DFT results

RPA@PBEsol gives tetragonal VAu (P4/mmm, tetragonal) (remark: doubtful: it includes the strain energy of another functional's geometry) a formation energy of 0.0 eV per atom.
r²SCAN predicts that Ru2As2TeSe (P-1) (remark: doubtful) has a direction-averaged hole mass mh (harmonic mean) of 0.545 m_e.
vdW-DF-cx gives orthorhombic ScZr2Cu3Al3 (Amm2, orthorhombic) an average DOS within approximately ±0.2 eV of the Fermi level of 0.569 states/eV per atom.
GGA-PBEsol predicts that orthorhombic PbSnMgTe3 (Imm2, orthorhombic) has a formation energy of -0.5 eV per atom.
HSE predicts that tetragonal Mn3N2 (I4/mmm, tetragonal) (+2% equibiaxial strain in (001)) (remark: not the ground state) has a computed band-gap energy of 0.0 eV.
GGA-PBEsol gives trigonal Ta2TiSi2C5 (P3m1, trigonal) (under an applied pressure of 15 GPa) a cell volume per atom of 11 Å³ per atom.
r²SCAN+D3(BJ) gives monoclinic C2Br3N (P21/c, monoclinic) (under an applied pressure of 1.5 GPa) a unit-cell edge length a of 5.058 Å, a lattice parameter b of 12.90 Å, a unit cell dimension c of 8.433 Å, a density ρ of 3.352 g/cm³ and an average nearest-neighbor distance of 1.596 Å.
r²SCAN-L gives tetragonal Sc5RhPd4 (P4/mmm, tetragonal) (+1% equibiaxial strain in (100)) an average DOS within approximately ±0.2 eV of the Fermi level of 0.632 states/eV per atom.
PET-OMAD-S (machine-learned potential) predicts that rhombohedral Mg2SiGe2 (R3m, rhombohedral) (remark: without LO-TO splitting) has a highest phonon wavenumber at q = 0 (without LO–TO splitting) of 394 1/cm.
optPBE-vdW gives a two-dimensional structure of SnMoS4 (under an in-plane biaxial strain of +1.6%) a computed band-gap energy of 0.2 eV.
HSE06+D3(BJ) gives C14H4Te12 (P-1) (at 3 GPa) (remark: doubtful) a computed smallest direct gap of 0.674 eV.
r²SCAN+SOC predicts that trigonal Sn3Ge2Si7 (P3m1, trigonal) (-2% equibiaxial strain in (11-20)) has a cell volume per atom of 23 Å³ per atom.
MACE-MPA-0 (machine-learned potential) predicts that rhombohedral Y3Pd2Al7 (R-3m, rhombohedral) has a cell volume per atom of 19 Å³ per atom.
MS0 gives triclinic Rh4BiP3S4 (P1, triclinic) (P1 ordering, 42% unlike pairs) a direction-averaged hole mass mh (harmonic mean) of 0.505 m_e.
GGA-PBEsol gives monoclinic Mg2Cd2ZnTe5 (Cm, monoclinic) a direction-averaged hole mass mh (harmonic mean) of 0.278 m_e.
DFT-LDA predicts that cubic NbNi5 (F-43m, cubic) has an average DOS within approximately ±0.2 eV of the Fermi level of 0.757 states/eV per atom.
vdW-DF-cx gives hexagonal InGaSSe (P63mc, hexagonal) an electron band mass of 0.14 m_e.
HSE gives orthorhombic CrTi2HfN4 (Cmmm, orthorhombic) a computed band-gap energy of 0.0 eV.
DFT-LDA gives cubic MnGa4 (Im-3m, cubic) (remark: not the ground state) a magnetic moment per atom of 0.1 μ_B/atom.
GGA-PBEsol predicts that rhombohedral InGaZnO4 (R3m, rhombohedral) (+3% equibiaxial strain in (11-20), other strain components zero) has a ⟨σ∥⟩ (tension positive) of 9.997 GPa.
GGA-PBEsol gives Fe3Al (Fm-3m) (-2% biaxial strain in the (111) plane) a unit-cell edge length a of 5.603 Å, a density ρ of 7.348 g/cm³, an average nearest-neighbor distance of 2.409 Å, a shortest Al nearest-neighbour distance of 2.413 Å, a maximum distance from Al to its first-shell neighbors of 2.466 Å and an out-of-plane strain normal to (111) of 0.880 %. When unstrained Fe3Al (DO3, Fm-3m) is measured, a = 5.78 Å (quoted for 25-35 at.% Al). When unstrained Fe3Al (Fm-3m) is measured, the density is 6.7 g/cm³.
GGA-PBEsol predicts that hexagonal Fe6AlGe2 (P-62m, hexagonal) has an average DOS within approximately ±0.2 eV of the Fermi level of 0.840 states/eV per atom, a spin polarization near the Fermi level of -40.94 %, a G_Hill of 42.59 GPa, a Young's modulus (Voigt–Reuss–Hill average) of 118.0 GPa, an elastic tensor component C11 of 250.8 GPa and an elastic tensor component C12 of 141.2 GPa.
HSE gives orthorhombic Zr2FeAu (Pmc21, orthorhombic) a computed band-gap energy of 0.0 eV.
PET-OMat-S (machine-learned potential) gives RbCr5S8 (C2/m) a cell volume per atom of 19 Å³ per atom. As measured, it has a volume of 18.40 Å³/atom (diffraction).
r²SCAN gives In4GaAs4Bi (R3m) a computed band-gap energy of 0.0 eV.
GGA-PBEsol predicts that trigonal Ti2WMoCo8 (P3m1, trigonal) (under an applied pressure of 6 GPa) has a magnetic moment per atom of 0.4 μ_B/atom.
GGA-PBEsol gives monoclinic TaSi2 (C2/m, monoclinic) (uniaxially strained by -3% along [001], zero transverse strain) an average DOS within approximately ±0.2 eV of the Fermi level of 0.543 states/eV per atom, a strain energy of 12.49 meV/atom and a longitudinal stress in uniaxial tension (+) or compression (−) of -8.488 GPa.
WC predicts that cubic Co2AlGe (Fm-3m, cubic) has a formation energy of -0.4 eV per atom.
GGA-PBEsol gives monoclinic TiGa2F8 (C2/m, monoclinic) a cell volume per atom of 14 Å³ per atom.
rev-vdW-DF2 gives hexagonal CsAs4N3O6 (P6/mmm, hexagonal) an electron band mass of 0.42 m_e.
r²SCAN gives tetragonal BaLaFeTaO6 (I-4, tetragonal) (uniaxially strained by -2.4% along [100], zero transverse strain) a spin polarization near the Fermi level of -100 %.
WC gives orthorhombic RuP4 (C2221, orthorhombic) a direction-averaged hole mass mh (harmonic mean) of 0.355 m_e.